hexagonal YPd$_{2}$Be$_{5}$ (P-6m2)
functional: PBEsol
magnetic moment: 0.00 μB/atom

trigonal lead chlorofluoride (P31m)
functional: HSE06
computed least direct gap: 4.46 eV
measured: PbClF (P4/nmm): optical gap = 4.59 eV (single crystal, transmission edge)

hexagonal ScOsP (P-62m)
functional: r²SCAN
magnetic moment: 0.00 μB/atom

Rb2AgPdI5 (P4/mmm)
functional: r2SCAN+rVV10
volume: 39.7 Å³/atom